V4O7 (P-1): calculated and measured properties

Band gap. In the lab it is 0.15 eV. Calculations give 0.00 eV with LAK, on the r²SCAN+U structure, 0.00 eV with PBE, 3.25 eV with r²SCAN0, 0.00 eV with r²SCAN+D3, 0.00 eV with LDA, 0.00 eV with revPBE+D3, 0.00 eV with r²SCAN, 0.26 eV with r²SCAN+U+rVV10, 2.09 eV with HSE06+D3, 2.91 eV with PBE0, 3.00 eV with r²SCAN with its own U and V, on the r²SCAN+U structure, 0.00 eV with BLYP, 1.95 eV with HSE06 and 0.00 eV with PBE+D3.

Volume. In the lab it is 10.04 Å³/atom (diffraction) and 9.82 Å³/atom (diffraction). Calculations give 10.46 Å³/atom with RPBE, 10.04 Å³/atom with r²SCANh, 10.06 Å³/atom with PBE0, 9.98 Å³/atom with vdW-DF3-opt2, 10.08 Å³/atom with r²SCAN+U+rVV10, 10 Å³/atom with optB86b-vdW, 10.15 Å³/atom with r²SCAN+U, 9.98 Å³/atom with r²SCAN0, 9.2 Å³/atom with LDA, 10.02 Å³/atom with rev-vdW-DF2, 9.84 Å³/atom with PBEsol, 10.01 Å³/atom with r²SCAN, 10.19 Å³/atom with PBE and 10.06 Å³/atom with HSE06.

Cohesive energy. Measurements give 6.0567 eV per atom (triclinic, 0 K). Calculations give 6.33 eV/atom with r²SCAN+rVV10 and 6.18 eV/atom with r²SCAN.